At the PBE level, TaOSe in Pmn2_1 (remark: doubtful: it includes the strain energy of another functional's geometry) shows a formation energy from the elements of -1.4 eV per atom.

At the MACE-MPA-0 (machine-learned potential) level, PbHgS2 in P3m1 shows a softest optical mode frequency at q = 0 (negative if unstable) of 16.14 1/cm.

At the optB88-vdW level, delafossite CuRhO2 in R-3m (-0.8% uniaxial strain along [1-100]) shows a theoretical min. direct gap of 1.083 eV.

At the r2SCAN+D3(BJ) level, In3GaSe2S2 in R3m shows a hole effective mass mh* harmonically averaged over directions of 0.342 mₑ.

According to PBE+D3(BJ), AlB2N2P in Cm (-0.5% uniaxial strain along [001]) has an εs of 10.

According to MACE-MPA-0 (machine-learned potential), MgAg4Sn in F-43m has a cell volume per atom of 21 Å3/atom.

According to PBEsol, FePtNi6 in P4/mmm (+1.12% shear strain between [100] and [001]) has an average nearest-neighbor distance of 2.458 Å, a minimum first-shell coordination distance d_min of Ni of 2.439 Å and a first-shell Ni bond distance (max.) of 2.578 Å.

According to HSE06@PBE, BaPSe3 in P2_1/c (on the lattice of BaPS3) has a theoretical min. direct gap of 2.968 eV.

According to SevenNet-l3i5 (machine-learned potential), NaLiTa2O6 in R3 has a VRH shear modulus G of 65.17 GPa, an E_Hill of 161.7 GPa, a C11 of 194.1 GPa, a C12 of 45.55 GPa, a C13 of 63.44 GPa and a C33 of 204.2 GPa.

According to MS2, La2TiFeO6 in R-3 (-2% biaxial strain in the (0001) plane) has a largest atomic spin magnetic moment of 0.084 μ_B.

According to PBEsol, Al2NP in R3m has a softest optical mode frequency at q = 0 (negative if unstable) of 147.8 1/cm.

At the PBE+D3(BJ) level, CdMnAsCl in P3m1 (on the lattice of CdZnAsCl) shows a net magnetization of 1.2 Bohr magnetons per atom.

According to LDA, η2-AlCu in C2/m has a density of states within about 0.2 eV of the Fermi energy of 0.198 states/eV per atom.

According to HSEsol, GeSi3C4 in Cm has a theoretical bandgap of 3.1 eV.

At the WC level, CsAgF3 in I4/mcm (+1.6% biaxial strain in the (001) plane) shows a cell volume per atom of 18 Å3/atom. When unstrained CsAgF3 (I4/mcm) is measured, the volume is 17.94 Å³/atom (diffraction).

At the LDA level, SbNbO4 in Cmmm (at 4 GPa) (remark: without LO-TO splitting) shows an ω_max(Γ) of 684 1/cm.

According to PBE, RuAl2Co in Fm-3m (at 5 GPa) has a cell volume per atom of 12 Å3/atom.

According to PBE, lead bromide in P4_2/mnm (+1% biaxial strain in the (001) plane, other dimensions held) has an electron effective mass m* of 0.32 mₑ.

According to PET-OMAD-S (machine-learned potential), MoGaAs in I4mm (-0.8% biaxial strain in the (110) plane) has an elastic strain energy of 2.485 meV/atom and a mean in-plane normal stress in the tension-positive convention of -3.363 GPa.

According to r2SCAN, Li2TaNbO6 in Pmm2 (remark: doubtful: it includes the strain energy of another functional's geometry) has a formation energy from the elements of -2.8 eV per atom.

At the LDA level, fcc titanium shows a density of states within about 0.2 eV of the Fermi energy of 1.575 states/eV per atom, a Fermi velocity averaged over the Fermi surface of 3.800 10⁵ m/s, a VRH shear modulus G of 35.94 GPa, an E_Hill of 98.35 GPa, a C11 of 148.1 GPa and a C12 of 112.4 GPa. Experiment gives Ti (P63/mmc) a shear modulus of 44.8 GPa (polycrystal, 298 K). Experiment gives Ti (hcp) a Young's modulus of 116 GPa (average).

According to PET-MAD-S 1.6+D3(BJ) (machine-learned potential), Ga3AlN4 in P-43m (+1.6% biaxial strain in the (001) plane) has a softest optical mode frequency at q = 0 (negative if unstable) of 196.1 1/cm.

At the PET-MAD-S 1.6 (machine-learned potential) level, MoCSi in I4mm shows a softest optical mode frequency at q = 0 (negative if unstable) of 185.8 1/cm.

At the PBEsol level, HgCd3S2Se2 in P3m1 (+3% biaxial strain in the (0001) plane, other dimensions held) shows a softest optical mode frequency at q = 0 (negative if unstable) of 24.32 1/cm.